Calculated properties

* HfZr₃S₆Se₂ [P2/m], substitutional Te on the Se site, 12.5% Te-doped: HSE06+D3(BJ) computed widest gap near the Fermi level 0.812 eV, computed gap between filled and empty levels 0.812 eV
* gallium monoselenide, freestanding sheet: DFT (PBEsol) computed widest gap near the Fermi level 2.099 eV, computed gap between filled and empty levels 2.099 eV
* Cs₂PdI₂Cl₄ [I4/mmm]: HSE06 hybrid DFT computed widest gap near the Fermi level 1.712 eV, computed gap between filled and empty levels 1.712 eV
* Zn3SSe2 [P3m1], neutral S vacancy (site 1 of 2), 36-atom cell: HSE06 hybrid DFT computed widest gap near the Fermi level 2.231 eV, computed gap between filled and empty levels 2.231 eV
* iron orthovanadate [I4̄m2]: HSE06 hybrid DFT computed widest gap near the Fermi level 3.861 eV, computed gap between filled and empty levels 3.861 eV, largest spin moment on one atom 3.975 μB [experimental value: FeVO4 (P-1): ordered moment = 4.51 μB (for Fe, the largest of three sites, along the ellipse's major axis, at 2 K, by neutron diffraction); FeVO4 (phase I, P-1): band gap = 2.1 eV]
* Ga₈P₆AsSb [Amm2]: HSE06 hybrid DFT computed widest gap near the Fermi level 1.527 eV, computed gap between filled and empty levels 1.527 eV
* CaIn₂As₂O₇ [R32]: HSE06 hybrid DFT computed widest gap near the Fermi level 4.202 eV, computed gap between filled and empty levels 4.202 eV
* KNbO3 [P4mm], Ge substituting for Nb, 1 in 8: CAM-B3LYP (remark: doubtful: the k-mesh, or the interpolation on it, may be too coarse) computed widest gap near the Fermi level 4.011 eV
* Ga3AlP3Sb [P3m1]: HISS computed widest gap near the Fermi level 0.455 eV, computed gap between filled and empty levels 0.455 eV
* diindium trisulfide [Fddd], neutral In vacancy (site 1 of 2), supercell size: 40 atoms: B3PW91 (remark: doubtful) computed widest gap near the Fermi level 1.196 eV, computed gap between filled and empty levels 1.196 eV [experimental value: undoped In2S3 (I41/amd): band gap = 2.12 eV (powder, optical characterisation)]
* SrBi₂O₄ [C2/m], substitutional Pd on the Bi site (site 2 of 2), 1 out of 8: DSH (remark: doubtful) computed widest gap near the Fermi level 3.061 eV
* Ga₂Al₅P₇ [Imm2], substitutional Ni on the Ga site, 1 out of 4: r2SCAN meta-GGA (remark: doubtful: the moment doesn't fit the electron count, so bands are partly filled on this k-mesh) computed widest gap near the Fermi level 0.752 eV, computed gap between filled and empty levels 0.000 eV
* CsFeF4 [Pbcm], Co substituting for Fe, 12.5% Co: HSE06 hybrid DFT (remark: not the ground state; doubtful) computed widest gap near the Fermi level 3.370 eV
* ilmenite zinc tin trioxide, substitutional Se on the Sn site, 1 out of 8: vdW-DF3-opt1 computed widest gap near the Fermi level 1.270 eV, computed gap between filled and empty levels 1.270 eV [experimental value: undoped ZnSnO3 (R-3): optical gap = 3.7 eV (at an unstated temperature, by optical absorption)]
* WMo₃S₆Te₂ [Pm], neutral Mo vacancy (site 3 of 3), supercell size: 24 atoms: GW (G0W0 from r²SCAN) computed widest gap near the Fermi level 0.801 eV, computed gap between filled and empty levels 0.801 eV
* BaSr3Zr4O12 [Pm], neutral O vacancy (site 1 of 8), 40-atom cell: HSE06 hybrid DFT computed widest gap near the Fermi level 3.793 eV, computed gap between filled and empty levels 1.325 eV